First-principles data

Co4MnS8 (C2/m, No. 12) by r2SCAN meta-GGA -> calculated band-gap energy 0.00 eV
O3-NaScO2 (R-3m), (10-14) surface by r2SCAN+rVV10 -> surface energy per unit area 1.03 J m-2
GeSc2Te4 (C2/m, No. 12) by vdW-DF-cx -> mean atomic volume 28.9 A^3/atom
GeNiTa2 (P21/m, No. 11) by r2SCAN meta-GGA -> formation enthalpy -0.35 eV atom⁻¹
GaOs2Th2 (C2/c, No. 15) by r2SCAN+rVV10 -> shear modulus 40 GPa, modulus of elasticity in tension 110 GPa
BeGeLi2O4 (I-4, No. 82) by evGW0 -> calculated band-gap energy 8.32 eV
Y3Mg2Pd3 (Cmcm) by r2SCAN meta-GGA -> mean atomic volume 22.2 A^3/atom
Al2O4Zn spinel by r2SCAN meta-GGA -> formation enthalpy -2.91 eV atom⁻¹; vs measured: formation enthalpy = -2071.1 kJ/mol (cubic, 298 K)
Fe14MnSi (Pm-3m, No. 221) by r2SCAN meta-GGA -> ρ 7.57 g/cm3, energy relative to competing phases 29 meV/atom, atomisation energy per atom 4.62 eV atom⁻¹, total density of states (TDOS) at E_F 0.47 per eV per atom
GaMnNd2O6 (P21/c, No. 14) by r2SCAN meta-GGA -> ρ 7.19 g/cm3, energy relative to competing phases 4 meV/atom
Br3La3P(100) surface (I4132, No. 214) by r2SCAN meta-GGA -> surface energy per unit area 0.47 J m-2
InS3Si (P-31m, No. 162), Vac_In⁰ by r2SCAN meta-GGA -> vacancy-induced change in total magnetic moment 1 μ_B
CoLi2O8Sn3 (R-3m, No. 166) by r2SCAN meta-GGA -> ρ 5.52 g/cm3, energy relative to competing phases 32 meV/atom, atomisation energy per atom 4.68 eV atom⁻¹
B2BiLuO6(10-17) surface (R-3, No. 148) by r2SCAN meta-GGA (remark: perhaps lowered by a distortion) -> surface energy per unit area 0.67 J m-2
Ag2SiO3 (P212121) by r2SCAN+rVV10 -> formation enthalpy -1.60 eV atom⁻¹
BiIn2Pr(101) surface (P4/mmm, No. 123) by r2SCAN meta-GGA -> WF 3.52 eV
BiO4Sc (I41md, No. 109) by G0W0@r2SCAN -> calculated E_g (G0W0) 1.54 eV
Zr4IrCu (I422), (321) surface by r2SCAN meta-GGA -> surface energy per unit area 1.93 J m-2
Fe5Ni7 (P4/mmm, No. 123) by r2SCAN meta-GGA -> ρ 8.64 g/cm3, energy relative to competing phases 2 meV/atom, atomisation energy per atom 4.77 eV atom⁻¹, total density of states (TDOS) at E_F 0.53 per eV per atom
F2HfO6P2 (P-3m1, No. 164) by r2SCAN+rVV10 -> shear modulus 34 GPa, modulus of elasticity in tension 79 GPa
Fe2CrAl (Fm-3m), (110) surface by the study of adsorption in BEEF-vdW (on RPBE's structures) -> standard deviation of the oxygen adsorption energy over the BEEF-vdW ensemble 0.21 eV, standard deviation of the carbon adsorption energy over the BEEF-vdW ensemble 0.31 eV, BEEF-vdW ensemble standard deviation of E_ads(C) − E_ads(O) 0.35 eV
gamma-CaO4S (P6222, No. 180) by r2SCAN meta-GGA -> mean atomic volume 14.8 A^3/atom; vs measured: volume = 14.73 Å³/atom (diffraction)
ZrGe2O6 (P-31m), neutral O vacancy by r2SCAN meta-GGA -> vacancy-induced change in total magnetic moment 0.00 μ_B
Cu8MnNb4O32Sr8Y3 (P1, No. 1) by r2SCAN+U -> shear modulus 64 GPa, modulus of elasticity in tension 165 GPa